LiBa2CuN2 in P42/mnm
functional: r2SCAN+rVV10, with independent particles
film k at 193 nm: 1.20
optical constant n of the film at a wavelength of 193 nm: 1.62

HoCu2Ge2 in I4/mmm
functional: r2SCAN+rVV10
remark: 4f moments left out
magnetization M: 0.0 μB/atom

HgHS in P21/c
functional: r2SCAN+rVV10
density ρ: 6.61 g/cc
E_compound − E_competing phases: 283 meV atom⁻¹
cohesive energy per atom: 1.94 eV/atom

CuZn2GaS4 in I-42m
functional: r2SCANh
calculated energy band gap: 2.5 eV

AgClF in C2/c
functional: HSE06
maximum atomic magnetic moment μ_max: 0.44 μB
magnetisation μ0M: 0.00 T

chalcopyrite LiGaTe2 in I-42d
functional: a thermal average over PBEsol's bands (fitted to HSE06's, with spin-orbit coupling)
m*_cond (electrons, HSE06 bands): 0.843 m_e

Mg2CdTe3 in Imm2, temperature: 300
functional: r2SCAN+rVV10
lattice thermal conductivity along the c axis at 300 K (BTE, r2SCAN): 5.11 W m-1 K-1

Zr4RhSi in I422
functional: PBEsol
phonon contribution to the resistivity at T = 300 K along the best-conducting axis: 48.58 μΩ-cm
maximum-to-minimum directional resistivity ratio: 4.03
Ziman resistivity ρe-ph at T = 77 K: 16.70 μΩ-cm
temperature coefficient of the phonon-limited resistivity at 300 K: 0.357 % per K
Drude relaxation time at 300 K: 8.1 fs
PBEsol plasma energy: 2.49 eV

half-Heusler NbCoSb
functional: PBEsol
calculated energy band gap: 0.0 eV

Ba5Bi2O2 in Cc
functional: HSEsol
cell volume per atom: 35 Å³ per atom

Li2MgHfS4 in C2/m
functional: HSE06
calculated smallest direct gap: 2.36 eV

Y2Ir2Sn in C2/c
functional: r2SCAN+rVV10
cell volume per atom: 21 Å³ per atom

CaYO2(O2) in Cm
functional: HSE06, on the structure from r2SCAN
ε∞: 3.20

Ni6Zn5Al in P2/m, (121) face, non-spin-polarized
functional: r2SCAN
specific surface energy: 1.7 J/m^2

Heusler Ni2TiAl
functional: anisotropic Eliashberg theory in r2SCAN
r2SCAN superconducting critical temperature from the anisotropic Eliashberg equations: 3.1 K

NiSn(BO3)2 in R-3
functional: r2SCAN+U
density ρ: 5.17 g/cc
E_compound − E_competing phases: -30 meV atom⁻¹

SrZrSi2O7 in P2_1/c
functional: r2SCAN+rVV10
shear modulus: 54 GPa
Young's modulus of elasticity: 138 GPa

PrLuSe3 in Cmcm
functional: r2SCAN
remark: 4f levels left out
calculated energy band gap: 0.8 eV
experimental value: optical gap 1.56 eV (at an unstated temperature, by diffuse reflectance)

FeVSbO6 in P4_2nm
functional: a learned potential, harmonic, on a structure that the potential relaxed and DFT didn't
lowest zone-center optical phonon frequency (MLIP, imaginary shown as negative): 109 cm^-1
highest zone-centre mode wavenumber from an ML force field neglecting LO/TO splitting: 814 cm^-1
lowest vibrational wavenumber among modes that double the unit cell (machine-learned force field, negative when imaginary): 70 cm^-1
imaginary soft-mode frequency from an ML potential (most negative value, 0 if none): 0 cm^-1
phonon ω_max (MLIP): 815 cm^-1
average phonon frequency from a machine-learning interatomic potential: 405 cm^-1

LiMg3Pb2 in Pn-3m
functional: phonons alone in PBEsol, at 300 K
electron mean free path λ (300 K): 6.4 nm

YInO3 in Pnma
functional: r2SCAN+rVV10
bulk modulus: 170 GPa

Ta2W3Re2 in I4/mmm, spin-orbit: if heavy
functional: Eliashberg theory (on r2SCAN's linear response, with PBEsol's spin-orbit correction)
isotropic Migdal–Eliashberg critical temperature: 1.1 K
anisotropic Eliashberg Tc (r2SCAN, with any spin-orbit correction): 2.4 K
λ: 0.48
Allen-Dynes logarithmic average frequency ωln (r2SCAN, any SOC correction included): 17.2 meV
linear specific heat coefficient γel (r2SCAN, incl. any SOC correction): 11.67 mJ/(mol K²)
clean-limit London penetration depth (r2SCAN, with any spin-orbit correction): 59 nm

BeP2 in C2/c
functional: Boltzmann equation in r2SCAN+rVV10
coherence fraction κC/(κP + κC) at 300 K from r2SCAN BTE calculations: 0.29 %
anisotropy factor κ_lat(max)/κ_lat(min) at T = 300 K from the BTE with the r2SCAN meta-GGA: 1.20
lowest directional κL at 300 K (r2SCAN, phonon BTE): 78.30 W m-1 K-1
mean phonon Γ/ω at 300 K (r2SCAN BTE): 0.22 %
directionally averaged lattice thermal conductivity κL at 300 K from the r2SCAN phonon BTE: 88.14 W m-1 K-1

TiSn4O10 in P-42_1m, temperature: 300
functional: PBEsol
κL along the c axis at 300 K from the phonon BTE with PBEsol: 5.06 W m-1 K-1